DFT results

Within GW (G0W0@PBEsol), ordered ZnSn0.5Si0.5O3 (No. 146) is found to have a calculated band gap of 3.49 eV.
Within LDA (VWN), TiSiO4 (Cmmm) is found to have a calculated band gap of 1.03 eV.
orthorhombic dicobalt silicide was studied in DFT (PBE), where its calculated band gap equals 0.00 eV. Experiment gives Co2Si (Pnma) a band gap of 0 eV (metallic, no gap).
Within GW (G0W0@PBE), zinc-blende beryllium monoxide (+1.6% biaxial strain parallel to (111)) is found to have a calculated band gap of 9.18 eV. In the lab, unstrained BeO (adamantine) shows a band gap of 10.5 eV (300 K).
In2Al2As2SbP (Pm) (+1% biaxial strain in the (100) plane) was studied in DFT (PBE), where its calculated band gap equals 0.31 eV.
TiNb2MoN4 (No. 164) was studied in DFT (PBE), where its calculated band gap equals 0.00 eV.
Within HSE06@PBE, LaYNb2O8 (No. 3) (+1.5% biaxial strain parallel to (100)) is found to have a calculated band gap of 5.37 eV.
SnGe2SiO8 (Imm2) (at 8 GPa) was studied in HSE06@PBE, where its calculated band gap equals 4.12 eV.
elemental sulfur (No. 152) (+1.5% biaxial strain parallel to (0001)) was studied in DFT-LDA, where its calculated band gap equals 1.79 eV. As measured, unstrained S (Fddd) has a band gap of 2.5 eV.
Within r2SCAN+rVV10, h-boron nitride is found to have a calculated band gap of 4.11 eV. In the lab, it shows a band gap of 6.4 eV (hexagonal, approximate).
NaCdAsO4 (No. 62) was studied in HSEsol, where its calculated band gap equals 3.72 eV.
Within DFT (PBE), palladium(IV) oxide (No. 141) (-1% [001] uniaxial strain) is found to have a calculated band gap of 0.00 eV.
Within PBE0, Ga7P4As2Sb (No. 8) is found to have a calculated band gap of 2.18 eV.
WTi3O8 (C222) (-1.5% biaxial strain in the (010) plane) was studied in PW91, where its calculated band gap equals 0.00 eV.
ordered MnS0.5Se0.5 (No. 187) (at 15 GPa) was studied in DFT (PBEsol), where its calculated band gap equals 0.00 eV.
WMoS4 (P-6m2) was studied in HSE06@PBE, where its calculated band gap equals 1.39 eV. In experiments on WMoS4 (alloy, P63/mmc), the band gap is 1.4 eV (photoluminescence at ambient conditions).
Within HSE06 hybrid DFT, GaAl2B3N6 (No. 187) is found to have a calculated band gap of 2.23 eV.
A sheet of Sb2SSeTe (+3% biaxial strain in its plane) was studied in PBE+D3(BJ), where its calculated band gap equals 0.68 eV.
Within DFT (PBEsol), Cs2TiWCl6 (No. 164) (remark: doubtful: the gap is so narrow that the bands may be crossed or inverted) is found to have a calculated band gap of 0.03 eV.
Within r2SCAN meta-GGA, MoGa (P213) is found to have a calculated band gap of 0.00 eV.
Within DFT (PBEsol), wurtzite zinc monoselenide (No. 186) is found to have a calculated band gap of 1.27 eV. In the lab, ZnSe (P63mc) shows a band gap of 2.83 eV (wurtzite, 300 K, direct).
4H-Ge (P63/mmc) (-1% biaxial strain in the (0001) plane) was studied in DFT (PBE), where its calculated band gap equals 0.00 eV.
ordered Mg0.2Zn0.8S0.8Se0.2 (No. 160) was studied in HSE06 hybrid DFT, where its calculated band gap equals 2.86 eV.
Within DFT (PBE), ZrVCl6 (No. 225) (using the ZrTaCl6 cell parameters) is found to have a calculated band gap of 0.65 eV.